Calculated properties

Q: What does PBEsol+DMFT at 600 K with a fixed double counting, paramagnetic give for Fe5CoGa2 [Pbam]?
A: The paramagnet's gap by DMFT is 0.0 eV, the largest instantaneous local moment along one axis by DMFT is 2.38 μB and the paramagnet's largest lasting local moment along one axis by DMFT is 1.90 μB.

Q: What does PBEsol+DMFT at 600 K with a fixed double counting, paramagnetic give for Fe2Co3Si [P-3m1] (double counting: fixed, bands: pbesol, kelvin: 600)?
A: The paramagnet's gap by DMFT is 0.0 eV, the paramagnet's largest lasting local moment along one axis by DMFT is 2.52 μB and the largest instantaneous local moment along one axis by DMFT is 2.74 μB.

Task: estimate the PBEsol+DMFT at 600 K with a fixed double counting, paramagnetic result for Y3CoAl3 [Cmcm] (double counting: fixed, bands: pbesol, kelvin: 600).
Answer: paramagnet's gap by DMFT 0.0 eV, mass enhancement by DMFT 1.15, electronic heat capacity coefficient γ by DMFT, per formula unit 16.8 mJ/(mol K²), lasting local moment by DMFT 0.30 μB and instantaneous local moment by DMFT 1.474 μB

Task: estimate the r²SCAN+DMFT at 600 K with a fixed double counting, paramagnetic result for FeGe [C2/m].
Answer: paramagnet's gap by DMFT 0.0 eV, largest instantaneous local moment along one axis by DMFT 2.09 μB and paramagnet's largest lasting local moment along one axis by DMFT 1.27 μB
Measurements on FeGe (hexagonal kagome (CoSn type), P6/mmm) find a band gap of 0 eV (metallic, no gap).